Computed values

formula, space group, case, method, remark, result, experiment
C7H3F2N, #11, -, r²SCAN+D3(BJ), -, length of lattice vector a 3.680 angstrom; unit-cell edge length b 7.484 angstrom; c 10.67 angstrom; density 1.575 g/cm^3; ⟨d_NN⟩ 1.197 angstrom; conventional-cell β 93.02 °, -
rutile vanadium(IV) oxide, -, +2.4% uniaxial strain along [110], OFR2, -, net spin moment 0.33 Bohr magnetons per atom, -
TaFePt2, I4/mmm, spins parallel, DFT (r2SCAN), -, spin polarization around the Fermi energy -48.57 %; maximum local spin moment 2.859 μ_B, -
Ir2CoPdSi2, P3m1, -2% biaxial strain in the (0001) plane, SOGGA, -, net spin moment 0.12 Bohr magnetons per atom, -
NbAg2 intermetallic, #71, -, DFT (r2SCAN), -, V/N 17.2 Å³/atom, -
Ge4RuP4, P1, -0.75% uniaxial strain along [100], DFT (PBEsol), doubtful, average electron effective mass 0.22 m₀, -
C6H5I2N, #19, +1% biaxial strain in the (010) plane, r²SCAN+D3(BJ)-ATM, -, average electron effective mass 1.84 m₀, -
CsTlCu2Br4, I222, -, PET-MAD-S 1.6+D3(BJ) (machine-learned potential), without LO-TO splitting, ω_max(Γ) 309 cm-1, -
RhLiZnGa intermetallic, #6, -, DFT (r2SCAN), doubtful: the cell may not be fully relaxed, longest Rh bond length in the first coordination shell 3.269 angstrom, -
Pt4Au2Se3S3, #156, -, DFT (PBEsol), -, formation energy -0.29 eV per atom, -
Ga3AlSbAs3, #156, -, BEEF-vdW, -, isotropic shear modulus μ (Hill approximation) 34.57 GPa; VRH Young's modulus 85.62 GPa; elastic modulus C11 104.2 GPa; elastic modulus C12 35.52 GPa; elastic modulus C13 21.51 GPa; elastic modulus C33 125.3 GPa, -
Rb3ClBr2, #164, -, DFT (PBEsol), -, isotropic shear modulus μ (Hill approximation) 7.37 GPa; VRH Young's modulus 18.94 GPa; elastic modulus C11 23.99 GPa; elastic modulus C12 8.22 GPa; elastic modulus C13 11.78 GPa, -
Fe5Pt2PdNi2, P4/mmm, -2.4% biaxial strain in the (100) plane, DFT (PBEsol), -, density of states within about 0.2 eV of the Fermi energy 0.764 states/eV per atom; spin polarization around the Fermi energy -50.62 %; maximum local spin moment 2.712 μ_B; direction-averaged in-plane stress σ_ip (positive for tension) -11.24 GPa, -
GeSb4Se7, #164, at 8 GPa, rev-vdW-DF2, -, V/N 23.1 Å³/atom, -
NbIr2Ni intermetallic, #63, -, MACE-MPA-0 (machine-learned potential), -, bulk modulus K 306 GPa, -
β-tungsten monoboride, -, -, DFT (LDA), -, density of states within about 0.2 eV of the Fermi energy 0.406 states/eV per atom; average Fermi velocity 6.486 10⁵ m/s, -
NaAuH2S2, #6, -, DFT (r2SCAN), -, mean distance d_avg of the 3 nearest atoms from the Au site 2.484 angstrom, -
Y3Sc3RhPbSi, #174, -2.4% biaxial strain in the (0001) plane, AM05, "doubtful: the average over energy may be far from the value at the Fermi level itself, and can even change the other way", density of states within about 0.2 eV of the Fermi energy 1.065 states/eV per atom, -
C4H12Al2B12Cl12, P21/c, at 2 GPa, DD-r²SCANH, -, computed E_gap 5.79 eV, -
GaB4NP4, #160, -, MACE-MPA-0 (machine-learned potential), -, isotropic shear modulus μ (Hill approximation) 50.81 GPa; VRH Young's modulus 137.4 GPa; elastic modulus C11 213.9 GPa; elastic modulus C12 117.6 GPa; elastic modulus C13 124.0 GPa; elastic modulus C33 241.4 GPa, -
3R-MoS2, R3m, -, r²SCAN+D3(BJ), -, directionally averaged hole effective mass (harmonic mean) 0.708 m₀, "MoS2 (2H, P63/mmc): hole mass = 0.8 m_e (in the basal plane, 20 K, ARPES)"
YAP (yttrium monoaluminate), -, +1% biaxial strain in the (001) plane, DFT (PBEsol), -, directionally averaged hole effective mass (harmonic mean) 1.114 m₀; ΔE vs. the undeformed cell 2.051 meV per atom; direction-averaged in-plane stress σ_ip (positive for tension) 3.485 GPa, -
SrMoW5S8 (strontium molybdenum tungsten sulfide), #1, at 15 GPa, DFT (r2SCAN), -, longest Sr bond length in the first coordination shell 2.909 angstrom; relative volume change -14.04 %, -
NbMo2CrN4 (niobium molybdenum chromium nitride), #156, P3m1 order with 4% unlike pairs, BEEF-vdW, -, V/N 9.9 Å³/atom, -
Y2HfCu6 intermetallic, #191, -, PET-OMat-S (machine-learned potential), -, formation energy -0.17 eV per atom, -
PdPtIn3 intermetallic, #10, -, DFT (r2SCAN), -, density 10.66 g/cm^3; ⟨d_NN⟩ 2.735 angstrom; length of lattice vector a 5.526 angstrom; unit-cell edge length b 4.591 angstrom; c 7.934 angstrom; conventional-cell β 90.02 °, -
Ga2Al2NSb3, #8, -, HSE12s, -, computed E_gap 0.00 eV, -
LuPd5Al4 intermetallic, #123, -, PET-OMat-S (machine-learned potential), -, min. optical phonon freq. at Γ (imag. as negative) 50.03 cm-1, -
MgAuAs (magnesium gold arsenide), #194, -, DFT (PBEsol), -, V/N 19.4 Å³/atom, -
Ba4N2BrI, #166, -, MACE-MPA-0 (machine-learned potential), -, isotropic shear modulus μ (Hill approximation) 14.99 GPa; VRH Young's modulus 39.61 GPa; elastic modulus C11 54.12 GPa; elastic modulus C12 31.69 GPa; elastic modulus C13 24.33 GPa; elastic modulus C33 62.40 GPa, -
FeIr3Ni2, Cmmm, -, DFT (PBEsol), without LO-TO splitting, ω_max(Γ) 258 cm-1, -
SrCuSF, #129, -1.2% uniaxial strain along [001], DFT (r2SCAN), -, onset energy of strong light absorption (abs. coeff. 10/μm) 3.210 eV; reflectivity at 589 nm 18.56 %; n at 589 nm 2.514; optical extinction coefficient at a wavelength of 589 nm 0.023; n at 193 nm 1.989; optical extinction coefficient at a wavelength of 193 nm 0.771, -